We ran rVV10 on hexagonal MoSnS4 in P-6m2 and found that its mean atomic volume is 20.7 Å^3/atom.
We ran optB88-vdW on rhombohedral InSbSeTe2 in R3m and found that its mean atomic volume is 31.1 Å^3/atom.
We ran PET-OMAD-S (machine-learned potential) on rhombohedral ScZnAlO4 in R3m ((0001) in-plane biaxial strain of -1%) and found that its mean atomic volume is 10.6 Å^3/atom.
When RhPt in P4/mmm is calculated with MS2, the mean atomic volume is 14.3 Å^3/atom.
We ran PET-OMat-S (machine-learned potential) on AgCu2Al in R3m and found that its mean atomic volume is 14.0 Å^3/atom.
When tetragonal HfTiN2 in P4/mmm is calculated with PBEsol, the mean atomic volume is 10.4 Å^3/atom.
When rutile TiO2 in P42/mnm ((100) in-plane biaxial strain of +1.5%) is calculated with r2SCAN, the mean atomic volume is 10.5 Å^3/atom. In the lab, unstrained TiO2 (P42/mnm) shows a volume of 10.38 Å³/atom (diffraction).
We ran PET-OMat-S (machine-learned potential) on orthorhombic Cu12Sn3Sb in Pmm2 ((001) in-plane biaxial strain of -1.5%) and found that its mean atomic volume is 14.5 Å^3/atom.
When tetragonal Ba2SnTiO6 in P4/mmm is calculated with PBEsol, the mean atomic volume is 13.4 Å^3/atom.
When orthorhombic Ge5SSe2Te2 in Imm2 is calculated with PBEsol, the mean atomic volume is 23.2 Å^3/atom.
When monoclinic La5N4Sb in C2/m ((010) in-plane biaxial strain of -1%) is calculated with PET-OMat-S (machine-learned potential), the mean atomic volume is 22.5 Å^3/atom.
We ran r2SCAN+rVV10 on 1T-SnSe2 in P-3m1 and found that its mean atomic volume is 26.4 Å^3/atom. Measurements on it find a volume of 25.64 Å³/atom (diffraction).
When orthorhombic Ti4Hf4CN7 in Amm2 is calculated with PBEsol, the mean atomic volume is 10.6 Å^3/atom.
When hcp Hf (uniaxial [11-20] strain of +1%) is calculated with PBE, the mean atomic volume is 22.5 Å^3/atom. Experimentally, unstrained Hf (P63/mmc) has a volume of 22.38 Å³/atom (diffraction).
When monoclinic Ge2Sc2S2Te3 in Cm (at a pressure of 6 GPa) is calculated with PBE, the mean atomic volume is 23.6 Å^3/atom.
When 2H-WS2 is calculated with r2SCAN+rVV10, the mean atomic volume is 18.1 Å^3/atom. Experiment gives it a volume of 17.68 Å³/atom (diffraction).
We ran LDA on monoclinic In5AlN6 in Cm (uniaxial [100] strain of +0.75%) and found that its mean atomic volume is 14.4 Å^3/atom.
We ran PET-OMAD-S+D3(BJ) (machine-learned potential) on SnPtS4 in P-3m1 (remark: doubtful: it relaxed to a cell whose proportions differ from the given one's by over 8%) and found that its mean atomic volume is 18.3 Å^3/atom.
We ran PBEsol on Ru3Al4 in Cm and found that its mean atomic volume is 14.5 Å^3/atom.
We ran EAM (force field) on tetragonal Fe9CoPd2 in P4/mmm and found that its mean atomic volume is 12.1 Å^3/atom.
When tetragonal NbAs in I41md (uniaxial [100] strain of -1.5%) is calculated with PET-OMat-S+D3(BJ) (machine-learned potential), the mean atomic volume is 17.2 Å^3/atom. As measured, unstrained NbAs (I41md) has a volume of 17.39 Å³/atom (diffraction).
When α-Ta is calculated with PBEsol, the mean atomic volume is 17.6 Å^3/atom. In the lab, it shows a volume of 18.06 Å³/atom (diffraction).
We ran MACE-MPA-0 (machine-learned potential) on Lu2Sc2Si3 in P-6m2 (at 8 GPa) and found that its mean atomic volume is 23.0 Å^3/atom.
When ZrSn3S7Se in P3m1 is calculated with PBE+D3(BJ), the mean atomic volume is 22.8 Å^3/atom.
We ran r2SCAN on hexagonal HfWN2 in P-6m2 (uniaxial [1-100] strain of -3%) and found that its mean atomic volume is 10.9 Å^3/atom.
We ran r2SCAN on tetragonal CoNiSnSi in P4mm ((001) in-plane biaxial strain of -0.5%) and found that its mean atomic volume is 13.6 Å^3/atom.
When cubic Pb2ZrSnO6 in Fm-3m is calculated with PBE, the mean atomic volume is 14.3 Å^3/atom.
When Pt3NiGe2Si2 in Pm is calculated with PBE, the mean atomic volume is 15.4 Å^3/atom.
We ran PET-OMat-S (machine-learned potential) on monoclinic Fe5Pt2Ni3 in P2/m (at a pressure of 4 GPa) and found that its mean atomic volume is 11.7 Å^3/atom.
When CrB-type HfAl in Cmcm (at 10 GPa) is calculated with r2SCAN, the mean atomic volume is 17.5 Å^3/atom.
We ran PET-OMAD-S (machine-learned potential) on InBN2 in P3m1 and found that its mean atomic volume is 10.5 Å^3/atom.
When orthorhombic In2Ga2SeTe3 in Fmm2 (uniaxial [010] strain of +4.5%) is calculated with LAK, the mean atomic volume is 34.1 Å^3/atom.